DFT results

MGGAC run on xenon (Xe) (space group #229), +2.4% shear strain between [001] and [110] (remark: doubtful) finished: orientationally averaged effective hole mass (harmonic average) = 2.362 m_e
SCAN+rVV10 run on Ga₂Ag₂La (space group #139), on the lattice of LaAg2Si2 finished: electronic density of states near the Fermi level (within about 0.2 eV) = 0.561 states/eV per atom
rVV10 run on C₇H₉NO₂Se (space group #1), +1.2% uniaxial strain along [001] (remark: doubtful: the cell isn't fully relaxed) finished: calculated lowest direct bandgap = 3.926 eV
PET-OMat-S (machine-learned potential) run on USi3 (space group Pm-3m) finished: lowest optical phonon frequency at Γ (imaginary shown as negative) = 154.9 cm-1
TASK run on AuLiRb₂H₆ (space group #139) finished: electron effective mass m* = 1.34 m_e
SG4 run on Pb₂IrCa (space group #63), +2% biaxial strain in the (001) plane, other dimensions held finished: electronic density of states near the Fermi level (within about 0.2 eV) = 0.540 states/eV per atom
HSE06 run on ordered Si₁.₅Ge₀.₅C₃ (space group #8), -2.4% uniaxial strain along [100] finished: calculated lowest direct bandgap = 2.085 eV, optical transition energy (median) = 8.140 eV
OFR2 run on GaMnVC (space group #186) finished: electronic density of states near the Fermi level (within about 0.2 eV) = 0.647 states/eV per atom, spin polarisation in the vicinity of the Fermi level = 4.81 %, maximum spin magnetic moment on a single atom = 1.893 μB
r²SCAN run on ordered MoTe₁.₇₅Se₀.₂₅ (space group #8) finished: calculated lowest direct bandgap = 0.982 eV
WC run on HfSmSi (space group #139) finished: electronic density of states near the Fermi level (within about 0.2 eV) = 3.288 states/eV per atom, spin polarisation in the vicinity of the Fermi level = 79.05 %, maximum spin magnetic moment on a single atom = 5.647 μB
PET-OMat-S (machine-learned potential) run on Sn₄HgPt₃Ba₂ (space group #115) (remark: without LO-TO splitting) finished: highest Γ-point phonon frequency = 158 cm-1
PBEsol run on Cd₅SnSe₃TeS₂ (space group #8) finished: mean atomic volume = 23 Å^3/atom
LDA run on PdFe₇ (space group #139), on the lattice of Fe7Ni finished: electronic density of states near the Fermi level (within about 0.2 eV) = 1.325 states/eV per atom, spin polarisation in the vicinity of the Fermi level = -6.16 %, maximum spin magnetic moment on a single atom = 2.139 μB, magneto-crystalline anisotropy energy per atom (positive values indicate an easy axis) = 0.011 meV per atom, MCA energy density (+ easy axis, − easy plane) = 0.170 MJ/m³, local orbital moment on the most magnetic species = 0.033 μB
GAM run on La₅SeP₄ (space group #166) (remark: doubtful: it includes the strain energy of another functional's geometry) finished: ΔHf = -1.2 eV/atom
PET-OMat-S (machine-learned potential) run on Fe₂PdTe₄ (space group #12) (remark: without LO-TO splitting) finished: highest Γ-point phonon frequency = 205 cm-1
PBEsol run on B2 uranium arsenide finished: mean atomic volume = 20 Å^3/atom; vs experiment: UAs (Fm-3m): volume = 23.96 Å³/atom (diffraction)
HSE06 run on Zr2NbCo2 (space group Immm) finished: calculated electronic band gap = 0.0 eV
PBEsol+DMFT run on RuIr₃O₈ (space group #71), +3% uniaxial strain along [100], other dimensions held finished: largest local d moment surviving at long times in the paramagnet = 0.340 μB, largest instantaneous d-shell magnetic moment = 1.444 μB, QP mass enhancement = 1.135
HSE06 run on Bi₄As₃Se (space group #6) finished: calculated electronic band gap = 0.0 eV
PBE0 run on ordered ZnS₀.₇₅Te₀.₂₅ (space group #160), at 4 GPa finished: calculated electronic band gap = 2.0 eV
HSE06 run on trinickel aluminide (Ni₃Al) (space group #65) (remark: doubtful) finished: average Fermi velocity = 3.959 10⁵ m/s
SCAN run on HgAgSI (space group #51), +0.8% biaxial strain in the (001) plane finished: mean atomic volume = 30 Å^3/atom; vs experiment: unstrained HgAgSI (Pmma): volume = 29.06 Å³/atom (diffraction)
PBEsol run on Sn₃Y (space group #221), on the lattice of USn3 finished: average nearest-neighbour interatomic distance = 3.212 Å, ⟨d⟩ from the Y site to its 12 NNs = 3.212 Å
OFR2 run on C₂₆H₂₆Br₂N₂Se₃ (space group #2) finished: calculated electronic band gap = 0.9 eV